* Mg$_{3}$H$_{4}$O$_{5}$ (P-3m1, No. 164): MACE-MPA-0+D3(BJ) (machine-learned potential) volume per atom 8.3 Å^3/atom
* CsRbGe$_{2}$Cl$_{6}$ (Pm, No. 6), uniaxial strain ε = -0.8% along [100]: SevenNet-0 (machine-learned potential) volume per atom 35.6 Å^3/atom
* Cd$_{3}$SeTe$_{2}$ (P3m1, No. 156): GGA-PBEsol volume per atom 32.2 Å^3/atom
* InGaAlAs$_{3}$ (P3m1, No. 156): GFN1-xTB (tight binding) volume per atom 23.8 Å^3/atom
* SnCdO$_{2}$ (P4mm, No. 99), at p = 4 GPa: PBE+D3(BJ) volume per atom 15.4 Å^3/atom
* ordered In$_{0.2}$Ga$_{0.8}$N (R3m, No. 160), +3% equibiaxial strain in (0001): DFT-LDA volume per atom 12.4 Å^3/atom
* MgHg$_{5}$S$_{3}$Se$_{3}$ (Pm, No. 6): GGA-PBEsol volume per atom 26.7 Å^3/atom
* SnSi$_{3}$CGe$_{3}$ (Cm, No. 8), uniaxial strain ε = -0.75% along [010]: GGA-PBE volume per atom 20.1 Å^3/atom
* BaAu4Bi2 (R-3m): GGA-PBE volume per atom 28.1 Å^3/atom
* CdZn$_{4}$S$_{4}$Se (R3m, No. 160), uniaxial strain ε = -3.6% along [11-20]: GGA-PBEsol volume per atom 20.6 Å^3/atom
* ScGaO$_{3}$ (R3c, No. 161): SevenNet-l3i5 (machine-learned potential) volume per atom 11.0 Å^3/atom
* Li$_{3}$Fe$_{3}$NbO$_{8}$ (R-3m, No. 166): GGA-PBE volume per atom 10.4 Å^3/atom
* In5GaAs2P4 (P1), -2% uniaxial strain along [010]: GGA-PBEsol volume per atom 25.0 Å^3/atom
* β-quartz SiO$_{2}$: PBEsol+D3 volume per atom 13.7 Å^3/atom; vs measured: volume = 13.23 Å³/atom (diffraction)
* InGaGe (P6$_{3}$/mmc, No. 194): GGA-PBEsol volume per atom 22.0 Å^3/atom
* ZrCu5 (F-43m): PET-OMat-S (machine-learned potential) volume per atom 13.5 Å^3/atom
* ordered PbGe$_{0.5}$Si$_{2.5}$ (Cm, No. 8): r²SCAN volume per atom 24.6 Å^3/atom
* TaNb$_{3}$As$_{2}$P$_{2}$ (Cm, No. 8), uniaxial strain ε = -2.4% along [010]: GGA-PBE volume per atom 16.7 Å^3/atom
* KNbO$_{3}$ (Pm-3m, No. 221): GGA-PBEsol volume per atom 12.7 Å^3/atom; vs measured: KNbO3 (P4mm): volume = 12.98 Å³/atom (diffraction)
* LaInS$_{3}$ (P3m1, No. 156): GGA-PBE volume per atom 28.0 Å^3/atom
* Cs$_{2}$ZnS$_{2}$ (Ibam, No. 72), +4.5% equibiaxial strain in (001): DFT-LDA volume per atom 31.6 Å^3/atom
* ScNbC$_{2}$ (R-3m, No. 166), +0.5% equibiaxial strain in (0001): GGA-PBE volume per atom 11.9 Å^3/atom
* ZrSi (Cmmm, No. 65): rSCAN volume per atom 18.2 Å^3/atom; vs measured: ZrSi (Cmcm): volume = 17.49 Å³/atom (diffraction)
* RbCdF3 (Pm-3m), -1.5% biaxial strain in the (110) plane: CHGNet 0.3.0+D3(BJ) (machine-learned potential) volume per atom 17.7 Å^3/atom